Simulation summary

Crystal; Space group; Method; Result; experimental value
CoHoC; P42/mmc, no. 131; r2SCAN; "highest spin magnetic moment μ_spin in any atom-centred sphere with 4f moments left out 1.32 μ_B; min E(other magnetic orders) − min E(altermagnetic orders) -137 meV per magnetic atom"; -
AlRu6Nb5; Immm, no. 71; r2SCAN; E_f -0.39 eV per atom; -
La2SnN; Cccm; r²SCAN+rVV10; DOS at the Fermi level 0.38 per eV per atom; -
SnPdTe3; P21/m, no. 11; r²SCAN+rVV10; DOS at the Fermi level (SOC included) 0.39 per eV per atom; -
γ′-GaSe; R-3m; r²SCAN+rVV10; bulk modulus 32 GPa; GaSe (P-6m2): bulk modulus = 28.6 GPa (the Reuss average, which is a lower bound, from measured elastic constants)
Ba3Ag3In8; C2/m; r2SCAN; "plasma energy ħω_p 3.20 eV; vF,rms 4.77 ×10⁵ m/s; product of resistivity and mean free path 25.3 ×10⁻¹⁶ Ω m²; minimum plasma frequency 2.81 eV; highest plasma frequency ωp in any direction 3.78 eV; resistivity scaling figure of merit ρλ for the best axis 19.2 ×10⁻¹⁶ Ω m²"; -
NiSbF; Pmmn, no. 59; r2SCAN; "average net Bader charge per Ni atom 0.12 e; average net Bader charge per Sb atom 0.60 e; average net Bader charge per F atom -0.72 e"; -
BiScO3; C2/c; r²SCAN shifted to the HSE06 gap; "optical absorption edge at 1 μm⁻¹ (direct transitions only) 4.07 eV; theoretical offset of the absorption onset above the band gap 0.18 eV; optical absorption edge at 10 μm⁻¹ (direct transitions only) 4.62 eV; linear absorption coefficient (direct transitions, 589 nm) 0.00 per μm; theoretical maximum power conversion efficiency of a 0.5 μm thick solar cell from direct absorption 0.0 %"; -